DFT-PBE gives CsCl-type MnRh (+2% (001) biaxial strain) a density of states within about 0.2 eV of the Fermi level of 0.795 states/eV per atom, a spin polarisation near the Fermi level of 78.32 %, a largest spin moment on one atom of 3.431 μB, an energy relative to the unstrained cell of 9.247 meV/atom and a mean in-plane stress, positive in tension of 4.790 GPa. In the lab, unstrained MnRh (tetragonal CuAu (L1_0) type, P4/mmm) shows an ordered moment of 2.3 μB (for Mn, 77 K, neutron diffraction).
DFT-PBEsol predicts that ordered Ta0.25Nb0.75N [P-6m2, #187] has a lattice constant a of 5.863 Å, a lattice constant c of 2.859 Å, a density of 10.06 g/cm³, a mean distance to the nearest neighbour of 2.206 Å, a shortest distance from N to its first shell of neighbours of 2.201 Å and a longest distance from N to its first shell of neighbours of 2.224 Å.
r²SCAN+D3(BJ) gives InPS2Te2 [C2, #5] a hole mass (harmonic mean over directions) of 0.645 m_e.
DFT (r2SCAN) gives Ag3Zn3Ge2 [Pmm2, #25] (+2.4% (001) biaxial strain) a density of states within about 0.2 eV of the Fermi level of 0.330 states/eV per atom, an energy relative to the unstrained cell of 3.718 meV/atom and a mean in-plane stress, positive in tension of 1.230 GPa.
PET-OMat-S (machine-learned potential) gives BiVAl2O6 [R3, #146] a lowest optical phonon at the zone centre (negative if imaginary) of 129.6 cm⁻¹.
LDA (VWN) predicts that r-BN [R3m] has a calculated smallest direct gap of 4.531 eV. Measurements on BN (hexagonal (layered), P63/mmc) find a smallest direct gap of 6.42 eV (film, 300 K, photocurrent excitation spectroscopy).
DFT-PBEsol gives RuNiGeSi [Pmn21] (-3% uniaxial strain along [100]) a volume of 13.1 Å³/atom.
DFT-PBEsol predicts that L10 NiZn [P4/mmm, #123] (+0.5% [110] uniaxial strain) has a density of states within about 0.2 eV of the Fermi level of 0.316 states/eV per atom.
DFT (LDA) predicts that InGaSe2 [I4/mcm] has a volume of 23.5 Å³/atom.
MACE-MPA-0 (machine-learned potential) predicts that pyrite-type PtP2 has a volume of 15.9 Å³/atom. In the lab, it shows a volume of 15.40 Å³/atom (diffraction).
HSE03 gives Co3ZnF8 [P2/m, #10] (+3% [010] uniaxial strain) a net moment of 0.75 μB/atom.
DFT (LDA) predicts that CoAg [P-6m2, #187] has a density of states within about 0.2 eV of the Fermi level of 1.339 states/eV per atom, a mean Fermi velocity of 2.699 10⁵ m/s, a spin polarisation near the Fermi level of -76.44 % and a largest spin moment on one atom of 1.681 μB.
DFT-PBE predicts that Ba2TiWO6 [P4/mmm, #123] has an energy of formation of -2.78 eV/atom.
DFT-PBEsol predicts that ScTaO4 [Cmmm, #65] has a hole mass (harmonic mean over directions) of 2.103 m_e.
r²SCANh predicts that Ca2TiZrO6 [P4/mmm, #123] has a calculated smallest direct gap of 3.770 eV.
MACE-MPA-0 (machine-learned potential) gives AgTaO3 [R-3c, #167] an energy of formation of -2.15 eV/atom.